DFT results

Calculations on Sn3S2Se4 (Cm) with DD-r²SCANH yield a calculated smallest direct gap of 1.698 eV.
With DFT-HSE06, we obtain for GaIn5As6 (P-4m2) (fixed In5GaP6 cell) a calculated band gap of 1.13 eV.
Calculations on ZrPtPd2 (P4/mmm) with DFT (LDA) yield a volume of 15.4 Å³/atom.
In experiments on GeSe (Pnma), a = 10.818, b = 3.833, c = 4.388 Å (powder XRD, on the paper's own axes). In experiments on unstrained GeSe (orthorhombic, Pnma), the density is 5.52 g/cm³. Calculations on α-GeSe (Pnma) (-1.5% biaxial strain in the (001) plane) with r²SCAN+rVV10 yield a lattice constant a of 10.80 Å, a lattice constant b of 3.743 Å, a lattice constant c of 4.626 Å, a density of 5.383 g/cm³, a mean distance to the nearest neighbour of 2.547 Å and a shortest distance from Se to its first shell of neighbours of 2.547 Å.
Calculations on ZnCdMgS3 (R3m) with DFT-HSE06 yield a calculated band gap of 2.89 eV.
With DFT-r2SCAN, we obtain for Al2Ba3 (P-3m1) (fixed Ba3Mg2 cell) a mean distance to the nearest neighbour of 3.592 Å and a mean distance from the Al site to its 11 nearest neighbours of 3.883 Å.
Calculations on MgLaPd2Al (I-4m2) with DFT (LDA) yield a volume of 19.5 Å³/atom.
Calculations on In2BiSbS2 (Cm) (-3% uniaxial strain along [010], other dimensions held) with DD-r²SCANH yield a calculated band gap of 1.52 eV.
With DFT-r2SCAN, we obtain for ordered Hf0.5Ti0.5Ru (Fm-3m) a volume of 15.7 Å³/atom.
With OFR2, we obtain for Ru a density of states within about 0.4 eV of the Fermi level of 0.817 states/eV per atom.
With DFT-PBEsol, we obtain for Ru2ScGeP (I4mm) (fixed LaRu2GeP cell) a calculated band gap of 0.00 eV.
Calculations on Al5PAsSb3 (R3m) with DFT-HSE06 yield a volume of 26.1 Å³/atom.